First-principles data

Task: estimate the HISS result for NiTaP (P-6m2).
Answer: calculated band gap 0.0 eV

Q: What does rVV10 give for Rh3P3I5F (P31m)?
A: The calculated band gap is 0.0 eV.

Task: estimate the DD-RSH-CAM result for BaBi2Te4 (R-3m).
Answer: calculated band gap 1.0 eV

Task: estimate the HSE12s+SOC result for Cd4ZnBeTe6 (Cm).
Answer: calculated band gap 1.7 eV

Q: What does DFT-r2SCAN give for ordered Cd0.5Zn0.5SiSb0.5P1.5 (P1) (under 2 GPa)?
A: The calculated band gap is 1.2 eV.

Q: What does HISS give for AgTaO3 (silver tantalate) (C2/m) (biaxial ε_∥ = +1.6%, (010) plane)?
A: The calculated band gap is 3.9 eV.

Q: What does HISS give for Al3RuTa2 (R-3m) (constrained to the Hf2RuAl3 lattice)?
A: The calculated band gap is 0.0 eV.

Q: What does r2SCAN+D3(BJ)-ATM+SOC give for ordered Ta0.75Nb0.25Pd (I4/mmm)?
A: The calculated band gap is 0.0 eV.

Task: estimate the rMS-RPBEl result for RuNb2 (I4/mmm).
Answer: calculated band gap 0.0 eV

Task: estimate the DFT-HSE06 result for RhZn2Al (I-4m2).
Answer: calculated band gap 0.0 eV

Q: What does WC give for RhYLi2O4 (P2/m)?
A: The calculated band gap is 1.3 eV.

Task: estimate the HSE12s result for AlIn2Sc (P4/mmm).
Answer: calculated band gap 0.0 eV

Task: estimate the AM05 result for Ca2Sb2O7 (calcium pyroantimonate) (C2/m).
Answer: calculated band gap 2.5 eV
Experimentally, Ca2Sb2O7 (Imma) has a band gap of 3.6 eV (powder).

Task: estimate the DFT-HSE06 result for CdCsAs (P4/nmm).
Answer: calculated band gap 0.8 eV

Task: estimate the DFT-HSE06 result for Si5C (I-4m2) (under 5 GPa).
Answer: calculated band gap 0.0 eV

Task: estimate the DFT (LDA) result for ordered BaZr0.5Ti0.5O3 (Fm-3m).
Answer: calculated band gap 2.3 eV
In experiments on BaZr0.5Ti0.5O3 (alloy, Pm-3m), the band gap is 3.3 eV (diffuse reflectance).

Task: estimate the SCAN0 result for AlBP2 (P3m1).
Answer: calculated band gap 2.1 eV

Q: What does DFT-HSE06 give for NbPtGe (P63mc)?
A: The calculated band gap is 0.0 eV.
When NbPtGe (Pnma) is measured, the band gap is 0 eV (metallic, no gap).

Task: estimate the DFT-HSE06 result for Cu3Au3Ti2ZrHf3 (Cmm2) (uniaxial strain ∥ [001]: +2.4%).
Answer: calculated band gap 0.0 eV

Q: What does DFT-HSE06 give for Ba2AlTaO6 (barium aluminum tantalate) (Fm-3m) (uniaxial strain ∥ [001]: +0.5%)?
A: The calculated band gap is 4.8 eV.

Q: What does DD-r2SCANH give for 4H-silicon carbide (biaxial ε_∥ = -0.5%, (11-20) plane)?
A: The calculated band gap is 3.4 eV.
Experimentally, unstrained SiC (4H, P63mc) has a band gap of 3.2 eV (300 K).

Task: estimate the DFT-PBEsol result for Cd2Mg2SSe3 (Amm2).
Answer: calculated band gap 1.5 eV

Q: What does r2SCAN+D3(BJ) give for InGeS3 (C2/m)?
A: The calculated band gap is 0.9 eV.

Q: What does r2SCAN0 give for Sc2HgSe2Te2 (C2) (biaxial ε_∥ = +1.5%, (001) plane)?
A: The calculated band gap is 2.6 eV.